compound; symmetry; case; functional; remark; result; measured
Zn3ScAlO6; R3m; -; r2SCAN+rVV10; -; "density 4.96 g/cm³; energy relative to competing phases 38 meV atom⁻¹; cohesive energy per atom 5.28 eV atom⁻¹"; -
C15b NdMgNi4; -; -; r²SCAN; -; "density 7.74 g/cm³; energy relative to competing phases -33 meV atom⁻¹; total DOS at the Fermi energy 0.56 per eV per atom"; -
HfO2: monoclinic HfO2 with 4 O added, structure 067565; -; -; r²SCAN; -; total energy change from the initial state -0.60 eV; -
silver hafnium chloride (Ag2HfCl6); P-31m; -; rev-vdW-DF2; -; formation energy from the elements -1.34 eV atom⁻¹; -
4H-SiC, doped with 10^16.2 cm⁻³ Al, grown at 1400 °C with anion share 0.9 and 10^−4 bar of hydrogen, annealed at 1250 °C; -; -; VASP (PBEsol with hybrid band edges); hydrogen from H2 or its compound with the anion, whichever gives it the lower chemical potential; "log₁₀ of the valence-band hole concentration in cm⁻³ 14.81; acceptor ionization energy 0.354 eV; base-10 logarithm of the equilibrium solubility in cm⁻³ 19.00; supersaturation of the dopant -1.57 eV"; -
cesium aluminum sulfide (CsAlS2); C2/c; -; r2SCAN+rVV10; -; average volume per atom 30.1 A^3/atom; -
Co-Cu-Ga compound CoCuGa; P4mm; -; r²SCAN; -; average volume per atom 11.8 A^3/atom; -
cesium hexafluorotitanate (Cs2TiF6); P-3m1; -; r²SCAN; -; theoretical electronic band gap 5.56 eV; -
cesium magnesium iodide (CsMgI3); P6_3/mmc; -; HSE06; -; theoretical smallest valence-to-conduction band separation at the same k-point 4.18 eV; band gap = 4.8 eV (CsNiCl3 type, approximate value)
Ca3TeO6; P21/c; gap: HSE06, wavelength: 589, thickness: 500; r2SCAN with independent particles and HSE06's gap, where absorption reaches 1 per μm; by direct transitions alone, 0.51 eV above the indirect gap; photon energy at which the absorption coefficient reaches 1 μm⁻¹ 5.97 eV; -
indium tellurate (In2TeO6); P321; -; HSE06; -; theoretical smallest valence-to-conduction band separation at the same k-point 3.17 eV; -
radium palladium phosphide (RaPd2P2); P4/nmm; (102)-oriented surface; r²SCAN; -; WF 4.00 eV; -
lead titanium oxide (PbTiO4); P2/c; -; r²SCAN; -; average volume per atom 11.8 A^3/atom; -
cesium rhodium phosphide (CsRh2P2); I4/mmm; -; PBE; -; formation energy from the elements -0.77 eV atom⁻¹; -
Eu-Ag-Cd compound EuAg5Cd; I-4m2; -; r²SCAN; -; average volume per atom 20.5 A^3/atom; -
Heusler Rh2CuSn (110) surface; -; -; PBE; -; surface energy σ 1.51 J/m2; -
LaAl3Ge; P4/mmm; (102) surface; PBE; -; surface energy σ 0.76 J/m2; -
V6O2N; P-31m; -; r²SCAN; -; average volume per atom 10.5 A^3/atom; -
Li-Mg-Hf-Al compound LiMgHf2Al2; P-4m2; (110)-oriented surface; PBE; -; surface energy σ 1.25 J/m2; -
thallium(I) sulfide (Tl2S); P-3m1; -; HSE06+D3; -; average volume per atom 28.9 A^3/atom; volume = 28.71 Å³/atom (diffraction)
ScTiN2; R-3m; -; r²SCAN; -; formation energy from the elements -2.06 eV atom⁻¹; -
C: diamond with 4 H added, in charge state −1, structure 5c9e24; -; -; our DFT code (PBEsol); -; total energy change from the initial state -1.12 eV; -
Bi in Si(001) at +2.5% strain under Br at Δμ = −0.5 eV; -; -; our DFT code (r2SCAN); -; "surface energy γ 0.808 J/m2; threshold chemical potential for clearing -1.11 eV; average surface stress f 0.0949 N/m; distance from a phase boundary 0.58 eV; segregation energy E_seg -1.98 eV"; -
Zr5Ge2Si; Cmcm; interstitial He atom; r²SCAN; -; "He binding energy (one added atom) -2.01 eV; ΔV on adding one He atom 4.6 Å^3; Δμ_tot of the cell upon incorporation of a single He atom 0.00 Bohr magnetons"; -
barium lanthanum gold germanide (BaLa2Au3Ge3); P-6m2; (10-13)-oriented surface; PBE; -; surface energy σ 0.76 J/m2; -
TiNbPt8; R-3m; (0001) surface; RPBE; -; "H adsorption energy (RPBE) -0.28 eV; ΔE_ads(OH) at the RPBE level 1.07 eV; E_ads(H) − E_ads(OH) (RPBE) -1.35 eV"; -
barium osmium oxide (BaOsO5); Cm; no spin; r2SCAN+rVV10; -; average volume per atom 15.6 A^3/atom; -
barium aluminum tin fluoride (Ba3AlSnF5); R3m; -; LDA; -; theoretical electronic band gap 0.74 eV; -
SiH2Me(OMe), 150 °C; -; -; B3LYP-D3(BJ) energies with OrbMol vibrations in transition-state theory and a hole-coating simulation; -; log₁₀ of the coated fraction of the slower-reacting surface -4.08; -
sodium protactinium oxide (NaPaO3); R-3; -; HSE06; -; theoretical smallest valence-to-conduction band separation at the same k-point 5.40 eV; -
cesium nickel sulfide (CsNi2S4); R-3m; -; PBE; -; "maximum atomic magnetic moment μ_max 0.32 Bohr magnetons; saturation magnetisation μ_0M_s 0.00 T; absolute value of the spin polarization at EF 0.0 %; E(lowest non-FM order) − E(FM) 0.0 meV per magnetic atom"; -
strontium copper silicide (SrCu2Si2); I4/mmm; -; r²SCAN; -; average volume per atom 17.2 A^3/atom; volume = 17.64 Å³/atom (diffraction)